DFT results

| Formula | Space group | System | experiment | Method | Remark | Volume [Å³/atom] |
|---|---|---|---|---|---|---|
| tetragonal GaAlN2 | No. 123 | 6 GPa | - | WC | - | 8.8 |
| tetragonal LiAuMoSe4 | No. 82 | - | - | DFT (PBEsol) | - | 26.0 |
| tetragonal LaNbO4 | No. 141 | - | LaNbO4 (C2/c): volume 13.95 Å³/atom (diffraction) | r2SCAN meta-GGA | - | 16.5 |
| monoclinic Cd3HgZn2Te5Se | No. 8 | - | - | r2SCAN meta-GGA | - | 31.9 |
| Ag2Al2Se2TeS | P1 | - | - | mBEEF | - | 25.4 |
| rhombohedral Cd3Zn2SSe4 | No. 160 | - | - | HSE06 hybrid DFT | - | 25.9 |
| monoclinic Hg4SSe3 | No. 8 | - | - | Stillinger-Weber (force field) | - | 27.3 |
| rhombohedral Hg7S2Te5 | No. 160 | - | - | r2SCAN meta-GGA | - | 32.7 |
| tetragonal MoMnFeAl | No. 99 | - | - | r2SCAN meta-GGA | - | 12.4 |
| tetragonal TaPdZn2 | No. 123 | - | - | r2SCAN+SOC | - | 14.8 |
| rhombohedral AlGa4As5 | No. 160 | - | - | r2SCAN meta-GGA | - | 22.8 |
| Ba2Rh2Zn | Immm | - | - | r2SCAN+D3(BJ)-ATM | - | 24.2 |
| trigonal CaYCu2Ge2 | No. 164 | - | - | HSE06 hybrid DFT | - | 19.8 |
| trigonal In2Bi2Se5 | No. 164 | (0001) in-plane biaxial strain of -1.5% | - | HSE06+D3(BJ) | - | 25.4 |
| B2 YIr | - | - | volume 19.65 Å³/atom (diffraction) | DFT (PBEsol) | - | 19.4 |
| orthorhombic SiC | No. 24 | (001) in-plane biaxial strain of -0.5% | unstrained SiC (R3m): volume 10.33 Å³/atom (diffraction) | Tersoff (force field) | doubtful: it relaxed to a cell whose proportions differ from the given one's by over 8% | 11.1 |
| tetragonal CsMg4PAs2 | No. 123 | - | - | r2SCAN meta-GGA | - | 26.4 |
| monoclinic AgCoSeS | No. 8 | - | - | r2SCAN+rVV10 | - | 18.3 |
| cubic WRu2Cu | No. 225 | - | - | PET-OMat-S (machine-learned potential) | - | 14.0 |
| orthorhombic Sc2NiSb | No. 38 | - | - | HSE06 hybrid DFT | - | 20.0 |
| orthorhombic La2InGa3Al4 | No. 38 | uniaxially strained by -1.6% along [001] | - | HSE06 hybrid DFT | - | 21.3 |
| L12 VPd3 | - | (111) in-plane biaxial strain of +0.8% | unstrained VPd3 (I4/mmm): volume 14.34 Å³/atom (diffraction) | optB88-vdW | not the ground state | 14.9 |
| tetragonal Bi2O2Se | No. 139 | - | volume 18.49 Å³/atom (diffraction) | DFT-LDA | - | 17.7 |
| tetragonal YRhAl5 | No. 123 | - | - | r2SCAN+rVV10 | - | 17.9 |